First-principles data

- Cd<sub>2</sub>LaMg [R-3m], using the MgLaAg<sub>2</sub> cell parameters: DFT-LDA density of states within about 0.2 eV of the Fermi energy 0.562 states/eV per atom, average Fermi velocity 5.153 10⁵ m/s
- Al<sub>3</sub>Ir [Pm-3n]: r²SCAN density of states within about 0.2 eV of the Fermi energy 0.164 states/eV per atom
- AlTaSi [Fdd2]: r2SCAN+SOC density of states within about 0.2 eV of the Fermi energy 0.278 states/eV per atom
- PtCo [Pmma]: GGA-PBEsol density of states within about 0.2 eV of the Fermi energy 1.024 states/eV per atom, average Fermi velocity 3.184 10⁵ m/s, spin polarization around the Fermi energy -59.71 %, maximum spin magnetic moment on a single atom 1.916 Bohr magnetons [expt.: PtCo (P4/mmm): ordered moment = 1.7 μB (powder, for Co, neutron diffraction)]
- rock-salt hafnium nitride: MS2 density of states within about 0.2 eV of the Fermi energy 0.295 states/eV per atom, average Fermi velocity 11.17 10⁵ m/s
- Ir<sub>2</sub>HfSc<sub>2</sub> [P-3m1], +0.75% axial strain in the [11-20] direction: HSE12s density of states within about 0.2 eV of the Fermi energy 0.543 states/eV per atom, E(ε) − E(0) 0.524 meV atom⁻¹, uniaxial tensile stress (negative in compression) 0.978 GPa
- NiPdGe [P4/nmm], +0.75% biaxial strain parallel to (110): r²SCAN density of states within about 0.2 eV of the Fermi energy 0.167 states/eV per atom, E(ε) − E(0) 1.492 meV atom⁻¹, mean in-plane normal stress in the tension-positive convention 2.303 GPa
- Zr<sub>5</sub>Si [Cmmm], using the Ta<sub>5</sub>Si cell parameters: GGA-PBEsol density of states within about 0.2 eV of the Fermi energy 1.133 states/eV per atom, ħω_p (directional average) 4.709 eV, direction-averaged ρλ 8.303 10⁻¹⁶ Ω m²
- ordered Ti<sub>0.5</sub>Hf<sub>0.5</sub>CuGe<sub>2</sub> [P4mm], using the TiTaCu<sub>2</sub>Ge<sub>4</sub> cell parameters: r²SCAN density of states within about 0.2 eV of the Fermi energy 0.415 states/eV per atom
- CaRhNi [Imma]: GGA-PBEsol density of states within about 0.2 eV of the Fermi energy 0.767 states/eV per atom, arithmetic mean of the Voigt and Reuss shear moduli 56.96 GPa, Hill Young's modulus E<sub>H</sub> 148.2 GPa, ħω_p (directional average) 4.008 eV, direction-averaged ρλ 12.36 10⁻¹⁶ Ω m², Voigt-Reuss-Hill Poisson ratio ν<sub>VRH</sub> 0.301
- Mo<sub>4</sub>W<sub>3</sub>Ta<sub>2</sub> [P-3m1]: LAK (remark: doubtful) density of states within about 0.2 eV of the Fermi energy 0.322 states/eV per atom
- Heusler InPd<sub>2</sub>Mg: HISS density of states within about 0.2 eV of the Fermi energy 0.293 states/eV per atom, average Fermi velocity 12.30 10⁵ m/s
- MoNbZr [I4mm]: r²SCAN density of states within about 0.2 eV of the Fermi energy 1.151 states/eV per atom, average Fermi velocity 3.388 10⁵ m/s, ħω_p (directional average) 5.138 eV, in-plane Drude plasma frequency 5.599 eV, Drude ħω_p (c-axis component) 4.061 eV, direction-averaged ρλ 8.226 10⁻¹⁶ Ω m²
- PdKNa<sub>2</sub>Cl<sub>5</sub>F [Cm]: r²SCAN density of states within about 0.2 eV of the Fermi energy 0.237 states/eV per atom
- Al<sub>5</sub>ZrY<sub>4</sub> [P4/mmm]: HSE density of states within about 0.2 eV of the Fermi energy 0.469 states/eV per atom
- LaSrO<sub>4</sub> [Cm], +0.75% biaxial strain parallel to (100): r²SCAN (remark: doubtful: the average over energy may be far from the value at the Fermi level itself, and can even change the other way) density of states within about 0.2 eV of the Fermi energy 1.159 states/eV per atom
- CuPtLa<sub>2</sub>N [P4/mmm]: HSE density of states within about 0.2 eV of the Fermi energy 0.506 states/eV per atom
- NaCl-type indium phosphide, -1% biaxial strain parallel to (110): GGA-PBEsol density of states within about 0.2 eV of the Fermi energy 0.521 states/eV per atom, average Fermi velocity 7.500 10⁵ m/s, E(ε) − E(0) 2.105 meV atom⁻¹, mean in-plane normal stress in the tension-positive convention -1.642 GPa
- Al<sub>3</sub>Ti<sub>2</sub> [C2/m]: GGA-PBEsol density of states within about 0.2 eV of the Fermi energy 0.815 states/eV per atom, arithmetic mean of the Voigt and Reuss shear moduli 56.83 GPa, Hill Young's modulus E<sub>H</sub> 146.0 GPa, ħω_p (directional average) 2.837 eV, direction-averaged ρλ 15.19 10⁻¹⁶ Ω m², Voigt-Reuss-Hill Poisson ratio ν<sub>VRH</sub> 0.285
- Ta2TiVC4 [Pmm2]: r²SCAN density of states within about 0.2 eV of the Fermi energy 0.749 states/eV per atom
- GaTa<sub>2</sub> [I4/mmm]: N12 density of states within about 0.2 eV of the Fermi energy 0.819 states/eV per atom, average Fermi velocity 3.079 10⁵ m/s
- GaAlNAs [P2221], +1% biaxial strain in the (010) plane: OFR2 (remark: doubtful: the average over energy may be far from the value at the Fermi level itself, and can even change the other way) density of states within about 0.2 eV of the Fermi energy 0.165 states/eV per atom
- InZnY<sub>2</sub> [P4/mmm], +1.2% axial strain in the [001] direction: HSE density of states within about 0.2 eV of the Fermi energy 0.526 states/eV per atom, average Fermi velocity 4.685 10⁵ m/s, E(ε) − E(0) 0.884 meV atom⁻¹, uniaxial tensile stress (negative in compression) 0.852 GPa
- 2H-niobium disulfide: rev-vdW-DF2 density of states within about 0.2 eV of the Fermi energy 0.910 states/eV per atom
- InAgSn8 [C222], on the lattice of AgAuSn8: HSE density of states within about 0.2 eV of the Fermi energy 0.437 states/eV per atom
- SnInAu<sub>6</sub> [Fm-3m]: WC density of states within about 0.2 eV of the Fermi energy 0.333 states/eV per atom
- Al4BNSb4 [R3m]: HSE density of states within about 0.2 eV of the Fermi energy 0.080 states/eV per atom
- Cd2Pb2BiAs3 [C2]: r2SCAN+rVV10 density of states within about 0.2 eV of the Fermi energy 0.065 states/eV per atom
- RhRu [P-6m2]: HSE density of states within about 0.2 eV of the Fermi energy 0.785 states/eV per atom, average Fermi velocity 6.566 10⁵ m/s
- ordered Al<sub>0.8</sub>Ga<sub>0.2</sub> [I4/m], using the Al<sub>4</sub>Si cell parameters: mBEEF density of states within about 0.2 eV of the Fermi energy 0.361 states/eV per atom
- CuIn [Cmcm]: TPSS density of states within about 0.2 eV of the Fermi energy 0.297 states/eV per atom, average Fermi velocity 11.51 10⁵ m/s
- Hf<sub>2</sub>Ge [I4/mcm], -3% biaxial strain parallel to (001): MN15-L density of states within about 0.2 eV of the Fermi energy 0.444 states/eV per atom